Q: What does PBEsol give for K₂Mg₂SbBi [P4mm]?
A: The calculated smallest valence-to-conduction band gap at the same k-point is 0.861 eV.

Task: estimate the HSE06+D3 result for orthorhombic HgO (+2% (001) biaxial strain, out-of-plane dimension fixed).
Answer: calculated smallest valence-to-conduction band gap at the same k-point 2.988 eV and direction-averaged in-plane stress σ_ip (positive for tension) 1.786 GPa

Q: What does r²SCANh give for AgBSe₂ [I4̄2d]?
A: The calculated smallest valence-to-conduction band gap at the same k-point is 2.690 eV.

Task: estimate the M06-2X result for ordered HgS₀.₇₅Se₀.₂₅ [Pmn2₁].
Answer: calculated smallest valence-to-conduction band gap at the same k-point 2.766 eV

Task: estimate the PBEsol result for ZnTlAlSe₃Te [P1] (-1.5% isotropic strain within the (001) plane).
Answer: calculated smallest valence-to-conduction band gap at the same k-point 0.277 eV

As measured, Hf3N4 (I-43d) has a band gap of 2.05 eV (soft X-ray absorption and emission spectroscopy).
Task: estimate the HSE06 result for Hf₃N₄ [Fd3̄m].
Answer: calculated smallest valence-to-conduction band gap at the same k-point 2.108 eV

Q: What does HSE06 give for MgZn₂Se₂Te [P3m1]?
A: The calculated smallest valence-to-conduction band gap at the same k-point is 1.449 eV.

Q: What does DD-PBE0 give for AlSiCN [P3m1]?
A: The calculated smallest valence-to-conduction band gap at the same k-point is 5.515 eV.

Task: estimate the PBEsol result for InGa₂P₃ [P3m1] (-1.6% isotropic strain within the (0001) plane).
Answer: calculated smallest valence-to-conduction band gap at the same k-point 0.989 eV

Task: estimate the DD-r²SCANH result for LiTlI₂ [Cmcm].
Answer: calculated smallest valence-to-conduction band gap at the same k-point 4.646 eV

Task: estimate the PBEsol result for half-Heusler LiAlSn (remark: doubtful: the gap is so narrow that the bands may be crossed or inverted).
Answer: calculated smallest valence-to-conduction band gap at the same k-point 1.105 eV

Task: estimate the PBEsol result for ordered Sc₀.₄In₀.₄Al₀.₂N [R3m] (external pressure of 8 GPa).
Answer: calculated smallest valence-to-conduction band gap at the same k-point 2.448 eV

Task: estimate the HSE06 result for ordered Ge₀.₅Si₀.₅C [P4̄m2] (external pressure of 4 GPa).
Answer: calculated smallest valence-to-conduction band gap at the same k-point 2.667 eV

Task: estimate the SCAN result for CdZn2S3 [I-4m2].
Answer: calculated smallest valence-to-conduction band gap at the same k-point 2.111 eV

Q: What does LDA give for NaLiCdO2 [P3m1] (+3% biaxial strain in the (11-20) plane)?
A: The calculated smallest valence-to-conduction band gap at the same k-point is 0.776 eV.

Task: estimate the HSE06 result for K₃BO₃ [P6₃/m].
Answer: calculated smallest valence-to-conduction band gap at the same k-point 2.621 eV

Q: What does LDA give for AlBN₂ [Pc] (+1.5% [001] uniaxial strain)?
A: The calculated smallest valence-to-conduction band gap at the same k-point is 3.044 eV.

Q: What does HSE12s give for CsK2AgO2 [I4/mmm]?
A: The calculated smallest valence-to-conduction band gap at the same k-point is 3.033 eV.

As measured, unstrained ZnTe (zincblende, F-43m) has a band gap of 2.28 eV (300 K).
Q: What does evGW0@r²SCAN give for ZnTe (+4.5% shear, axes [110] and [001])?
A: The calculated smallest valence-to-conduction band gap at the same k-point is 2.372 eV.

Q: What does HSE06 give for NaLi₂BrI₂ [I4/mmm] (external pressure of 4 GPa)?
A: The calculated smallest valence-to-conduction band gap at the same k-point is 5.618 eV.

Task: estimate the BEEF-vdW result for Zn₃Cd₂In₂S₈ [F222] (-3.6% isotropic strain within the (001) plane).
Answer: calculated smallest valence-to-conduction band gap at the same k-point 1.278 eV

Task: estimate the evGW@r²SCAN result for SrNa₂SiSSe₃ [Cm].
Answer: calculated smallest valence-to-conduction band gap at the same k-point 4.474 eV

Q: What does sX-LDA give for Cs₂AgTaSe₄ [Fddd] (+2% [010] uniaxial strain)?
A: The calculated smallest valence-to-conduction band gap at the same k-point is 2.715 eV.

Q: What does r²SCAN+D3(BJ) give for SiBr₃ [R3̄] (external pressure of 2 GPa)?
A: The calculated smallest valence-to-conduction band gap at the same k-point is 4.559 eV.

Q: What does r²SCAN give for Ca₂FeH₆ [Fm3̄m]?
A: The calculated smallest valence-to-conduction band gap at the same k-point is 2.022 eV.

Q: What does r²SCAN+rVV10 give for tetragonal BaPbO₃ (-2% isotropic strain within the (100) plane)?
A: The calculated smallest valence-to-conduction band gap at the same k-point is 0.161 eV.

Task: estimate the HSE06 result for MgBeGe2P4 [I-4] (-3.6% biaxial strain in the (001) plane, other dimensions held).
Answer: calculated smallest valence-to-conduction band gap at the same k-point 1.916 eV, strain energy per atom 31.33 meV atom⁻¹ and direction-averaged in-plane stress σ_ip (positive for tension) -7.666 GPa

Task: estimate the HSE06 result for TiSn₂Se₆ [C2/m] (with the lattice vectors of ZrSn₂Se₆) (remark: doubtful).
Answer: calculated smallest valence-to-conduction band gap at the same k-point 0.747 eV

Q: What does HSEsol+SOC give for Al3BP3Sb [Amm2]?
A: The calculated smallest valence-to-conduction band gap at the same k-point is 1.394 eV.

Task: estimate the rev-vdW-DF2 result for RbAlPH [P6₃mc] (-3% isotropic strain within the (0001) plane).
Answer: calculated smallest valence-to-conduction band gap at the same k-point 2.337 eV

Task: estimate the rVV10 result for Se₂Br [C2/m] (with the lattice vectors of Se₂Cl).
Answer: calculated smallest valence-to-conduction band gap at the same k-point 0.647 eV

Q: What does AK13 give for AgHgInSe₃ [Cm]?
A: The calculated smallest valence-to-conduction band gap at the same k-point is 0.419 eV.